Cs2AgInCl6 double perovskite (Fm-3m) by DFT (PBEsol) → mean electron effective mass 0.26 m_e
Sb2AlP2As (Cm, #8), lattice parameters set to Sb2GaP2As values by PBE+D3(BJ) (remark: doubtful: the gap is so narrow that the bands may be inverted) → mean electron effective mass 0.35 m_e
Zn2HfSnN4 (Pc, #7) by DFT (PBEsol) → mean electron effective mass 0.20 m_e
CsLuS2 (R-3m) by revTPSS → mean electron effective mass 0.40 m_e
InGaS2 (R3m) by DFT-LDA → mean electron effective mass 0.14 m_e
Ga2AlPAs2 (Imm2, #44) by DFT-LDA → mean electron effective mass 0.06 m_e
PbSiO3 (Pm-3m, #221) by DFT (PBE) → mean electron effective mass 0.28 m_e
Ca2YTaF12 (C222, #21) by BLYP (remark: doubtful) → mean electron effective mass 9.33 m_e
8H-SiC (P63mc), -0.75% biaxial strain in the (0001) plane by DFT (PBE) → mean electron effective mass 0.38 m_e; vs lab value: unstrained SiC (α, wurtzite, P63mc): electron mass 0.6 m_e
YLuSi2O7 (C2, #5), -0.8% isotropic strain within the (001) plane by vdW-DF2 → mean electron effective mass 0.51 m_e
ZnO (F-43m, #216), -1.5% isotropic strain within the (111) plane by r2SCAN meta-GGA → mean electron effective mass 0.18 m_e; vs lab value: unstrained ZnO (P63mc): electron mass 0.3 m_e
Bi5SbSeTe8, 2D slab, +1% in-plane biaxial strain by r2SCAN meta-GGA → mean electron effective mass 0.11 m_e
Pb2HfTiS6 (Pmm2, #25) by r2SCAN meta-GGA (remark: doubtful) → mean electron effective mass 0.78 m_e
Ge3SiO8 (C2/m, #12), uniaxial [100] strain of +2.25% by DFT (PBEsol) → mean electron effective mass 0.29 m_e
CdZnGa4O8 (F-43m), -2.4% uniaxial strain along [110] by DFT (PBEsol) → mean electron effective mass 0.22 m_e
MgTiO3 (P4mm, #99) by AM05 (remark: doubtful) → mean electron effective mass 0.97 m_e
Zn2SiGeN4 (Pc), +1% biaxial strain in the (001) plane by DFT (PBEsol) → mean electron effective mass 0.25 m_e
HfZrS4, sheet, +3% uniaxial strain in its plane, at right angles to a shortest lattice vector, other dimensions held by optB88-vdW (remark: doubtful) → mean electron effective mass 0.45 m_e
SrCaHf2O6 (Fm-3m), on the lattice of SrCaTi2O6 by DFT (PBEsol) → mean electron effective mass 0.42 m_e
Hg3S2Se (C2) by PBE+D4 → mean electron effective mass 0.72 m_e
BaCaHf2O6 (P4/mmm, #123) by r2SCAN meta-GGA → mean electron effective mass 0.48 m_e
Ga4Cl7 (R-3m, #166) by DFT-LDA → mean electron effective mass 0.70 m_e
zircon-type ScPO4, +1% biaxial (001) strain at constant perpendicular cell length by DFT (PBEsol) (remark: doubtful) → mean electron effective mass 4.13 m_e
Tl2TeCl6 (Fm-3m), +2% uniaxial strain along [001], other dimensions held by DFT (PBE) → mean electron effective mass 0.46 m_e